| Formula | Space group | Method | Volume [Å³/atom] | measured |
|---|---|---|---|---|
| stannite ZnCu2GeSe4 | I-42m, No. 121 | LDA | 20.9 | volume 21.73 Å³/atom (diffraction) |